Simulation summary

tetragonal ordered InSb₀.₆As₀.₄ (No. 119) | PBEsol | average volume per atom 32.5 Å3/atom
NbMo (Cmmm), +3% biaxial strain in the (100) plane | LDA | average volume per atom 16.5 Å3/atom
Ba2ScNbSe6 (Fm-3m) | PBE | average volume per atom 27.9 Å3/atom
hexagonal CuSe, (0001)-plane biaxial strain: +3% | PBEsol | average volume per atom 20.4 Å3/atom [experiment: unstrained CuSe (P63/mmc): volume = 19.31 Å³/atom (diffraction)]
trigonal ordered ZnS₀.₅Se₀.₅ (No. 156), (0001)-plane biaxial strain: +1% | PBE | average volume per atom 22.2 Å3/atom
rhombohedral GaNaO₂ (No. 166) | MACE-MPA-0 (machine-learned potential) | average volume per atom 10.7 Å3/atom [experiment: GaNaO2 (Pna21): volume = 13.12 Å³/atom (diffraction)]
CuAlTe2 (I-42d) | RPBE | average volume per atom 29.1 Å3/atom
rhombohedral N₂SnZn (No. 160), (0001)-plane biaxial strain: +2% | PET-OMAD-S (machine-learned potential) | average volume per atom 13.9 Å3/atom
orthorhombic O₁₂SeW₃ (No. 47) | PBEsol | average volume per atom 13.0 Å3/atom
hexagonal ordered Pt₂Si₀.₂₅Ge₀.₇₅ (No. 187), pressurized to 2.5 GPa | CHGNet 0.3.0 (machine-learned potential) | average volume per atom 15.6 Å3/atom
akimotoite (MgO₃Si) | r2SCAN | average volume per atom 8.7 Å3/atom [experiment: volume = 8.75 Å³/atom (diffraction)]
hexagonal Au₂CuSn₃ (No. 193), (0001)-plane biaxial strain: +3% | PBE | average volume per atom 23.7 Å3/atom
Ga4Se3S (P3m1) | rev-vdW-DF2 | average volume per atom 24.1 Å3/atom
NiMn (P4/mmm), +0.75% uniaxial strain along [001] | PBEsol | average volume per atom 11.0 Å3/atom [experiment: unstrained NiMn (P4/mmm): volume = 11.89 Å³/atom (diffraction)]
cubic MgSr (No. 221), pressurized to 4 GPa | r²SCAN+D4 | average volume per atom 31.6 Å3/atom
BaS (P63/mmc), started as NiAs type | LDA | average volume per atom 31.0 Å3/atom [experiment: BaS (Fm-3m): volume = 32.58 Å³/atom (diffraction)]
orthorhombic Si₂TiV (No. 47) | r2SCAN | average volume per atom 13.6 Å3/atom
monoclinic ReS₄W (No. 11), pressurized to 6 GPa | r²SCAN+rVV10 | average volume per atom 16.7 Å3/atom
monoclinic Al₃CuLi₂O₆ (No. 12) | SevenNet-l3i5 (machine-learned potential) | average volume per atom 9.2 Å3/atom
tetragonal N₅NbTi₃Zr (No. 107), (001)-plane biaxial strain: +1.2% | CHGNet 0.3.0 (machine-learned potential) | average volume per atom 10.6 Å3/atom
tetragonal Al₅CuMoTa (No. 123), (001)-plane biaxial strain: -2% | EAM (force field) | average volume per atom 16.0 Å3/atom
tetragonal AlNi₂Sc₂ (No. 127) | PBE | average volume per atom 16.2 Å3/atom
C15 HfZn2 (Fd-3m) | r2SCAN | average volume per atom 16.1 Å3/atom [experiment: volume = 16.34 Å³/atom (diffraction)]
CdMn3Se4 (P3m1), +0.8% biaxial strain in the (0001) plane | PBE | average volume per atom 27.1 Å3/atom
CoIr2NiSi4 (Pm) | PBE | average volume per atom 13.4 Å3/atom
MnAuNiIn (F-43m) | PBEsol | average volume per atom 15.4 Å3/atom
orthorhombic MgO₃Zn₂ (No. 36) | PBE | average volume per atom 12.3 Å3/atom
Ti2AlO4 (Fd-3m), at 12 GPa | GFN1-xTB (tight binding) | average volume per atom 8.7 Å3/atom
tetragonal CoMnNi₉Pt (No. 99) | MACE-MPA-0 (machine-learned potential) | average volume per atom 11.6 Å3/atom
trigonal ReS₃SeW (No. 156) | PBE+D3(BJ) | average volume per atom 17.8 Å3/atom
orthorhombic FeNi₂Pt₂ (No. 44) | EAM (force field) | average volume per atom 12.4 Å3/atom
trigonal ordered In₀.₅Al₀.₅N (No. 156), +1.5% axial strain in the [0001] direction | MACE-MPA-0 (machine-learned potential) | average volume per atom 13.3 Å3/atom